CrAu₃ (Pm3̄m) was studied in DFT-r2SCAN, where its volume equals 17.1 Å³ per atom.
Ti₃Co₂PtGe₃ (R32) was studied in DFT-PBEsol, where its volume equals 13.8 Å³ per atom.
Within DFT-PBEsol, NaGaIn₂Cl₆ (R3̄) is found to have a volume of 25.4 Å³ per atom.
TlGeSbCl₆ (P312) was studied in DFT-HSE06, where its volume equals 32.9 Å³ per atom.
Within DFT-PBEsol, V2CO (R3m) is found to have a volume of 8.9 Å³ per atom.
orthorhombic SrCuO₂ was studied in DFT-HSE06, where its volume equals 14.3 Å³ per atom.
RuAl (P2₁3) was studied in DFT-HSE06, where its volume equals 13.7 Å³ per atom. As measured, RuAl (Pm-3m) has a volume of 13.39 Å³/atom (diffraction).
Within optB88-vdW, Rb₂KInBr₄ (P2/m) is found to have a volume of 38.5 Å³ per atom.
Within PET-MAD-S 1.6 (machine-learned potential), NaAgF₄ (I4/mcm) is found to have a volume of 13.4 Å³ per atom. As measured, it has a volume of 13.50 Å³/atom (diffraction).
Lu₂NiZn (Amm2) was studied in DFT-r2SCAN, where its volume equals 19.9 Å³ per atom.
Ruddlesden-Popper Sr2TiO4 (I4/mmm) was studied in DFT-PBEsol, where its volume equals 13.4 Å³ per atom. Experimentally, Sr2TiO4 (I4/mmm) has a volume of 13.58 Å³/atom (diffraction).
Within r²SCANh, In₂GaP₂As (C2) is found to have a volume of 24.5 Å³ per atom.
Within DFT-PBEsol, Co₄GaAl₂Sn (Pmmm) is found to have a volume of 12.3 Å³ per atom.
Y2SnSe4 (C2/m) was studied in DFT (LDA), where its volume equals 27.8 Å³ per atom.
Within r²SCAN+rVV10, TiSn₃S₈ (P2/m) is found to have a volume of 22.3 Å³ per atom.
Within DFT (LDA), GeTe₂ (Pbcn) is found to have a volume of 28.9 Å³ per atom.